Formula	Space group	Case	Theory	Remark	Volume [Å³ per atom]	experimental value
ruthenium tungsten chromium nitride RuWCrN3	P3m1, No. 156	-	MACE-MPA-0 (machine-learned potential)	-	9.8	-
silver sulfide Ag8S	Immm, No. 71	started as Imm2	LDA	-	17.8	-
PbSiO4	Pmn21, No. 31	-	PBEsol	-	10.8	-
lanthanum nickel oxide LaNiO3	Pm-3m, No. 221	at 3 GPa	PBEsol	-	10.7	LaNiO3 (R-3c) at ambient pressure: volume 11.25 Å³/atom (diffraction)
Si5C3Ge2	Cm, No. 8	+2.4% uniaxial strain along [001]	PET-OMat-S (machine-learned potential)	-	14.3	-
rosiaite-type strontium metaantimonate	-	-2.4% biaxial strain in the (0001) plane	PET-OMat-S (machine-learned potential)	-	14.7	unstrained SrSb2O6 (P-31m): volume 14.35 Å³/atom (294 K, diffraction)
fct iron platinum	-	at 20 GPa	PBE	-	12.9	FePt (P4/mmm) at ambient pressure: volume 13.80 Å³/atom (diffraction)
indium gallium aluminum antimonide InGaAlSb3	P3m1, No. 156	-	PET-MAD-S 1.6+D3(BJ) (machine-learned potential)	-	30.6	-
Er-Co-Ni-In compound ErCo2Ni3In	Pnma, No. 62	-	PBE	-	14.2	-
scandium gallium aluminum nitride ScGaAl4N6	Cm, No. 8	-	PBE	-	11.4	-
CdZnSeTe	P3m1	-	PBE	-	30.1	-
lutetium indium nitride Lu3InN4	C2/c, No. 15	-	PET-MAD-S 1.6 (machine-learned potential)	-	13.0	-
In4GaBSb6	Cm, No. 8	-	r2SCAN	-	31.0	-
In5P3As2	I-4m2, No. 119	-	PET-OMAD-S+D3(BJ) (machine-learned potential)	-	25.7	-
lead tin titanium oxide Pb2SnTiO6	P4mm, No. 99	-	PBEsol	-	13.0	-
Na2BiSbO6	R3, No. 146	+2% biaxial strain in the (0001) plane	MACE-MPA-0 (machine-learned potential)	-	14.5	-
Ti2Se3S	Cm, No. 8	-	LDA	-	19.4	-
magnesium zinc selenide MgZn3Se4	R-3m, No. 166	-	SevenNet-l3i5 (machine-learned potential)	-	19.8	-
K2BrI	P4/mmm, No. 123	-	LDA	-	31.2	-
zinc blende carborundum	-	-	LDA	-	10.3	volume 10.35 Å³/atom (diffraction)
CdZnO2	P3m1	-	r2SCAN	-	14.1	-
Ag-Ni-Sn compound Ag2NiSn	Pmmn, No. 59	-	SevenNet-0 (machine-learned potential)	-	17.2	-
K2SnGeCl6	Pm	-	PET-OMAD-S (machine-learned potential)	-	29.4	-
FeSe	Cmme	at 2 GPa	LDA	-	16.8	FeSe (P4/nmm) at ambient pressure: volume 19.65 Å³/atom (293 K, diffraction)
Na3LiNb4O12	C2	-0.75% biaxial strain in the (001) plane	r2SCAN	-	13.3	-
PdCu4Al4Sn	Cm	+0.5% biaxial strain in the (001) plane	PET-OMat-S (machine-learned potential)	-	15.4	-
TiSeTe	P-6m2, No. 187	-	rev-vdW-DF2	-	24.4	-
Fe2ZrSi2	I4/mmm	+2.4% biaxial strain in the (001) plane	PBEsol	-	13.8	-
hafnium titanium oxide Hf3TiO8	I-42m, No. 121	-1.2% uniaxial strain along [110]	PBE	-	11.1	-
Ti-Mo-Re compound TiMoRe2	Fm-3m, No. 225	-	PET-OMat-S (machine-learned potential)	-	15.3	-
TiMoS2Se2	P3m1, No. 156	-	GFN1-xTB (tight binding)	doubtful: it relaxed to a cell whose proportions differ from the given one's by over 8%	18.6	-
brookite titania	-	-1% uniaxial strain along [010]	GFN1-xTB (tight binding)	-	9.6	unstrained TiO2 (Pbca): volume 10.72 Å³/atom (diffraction)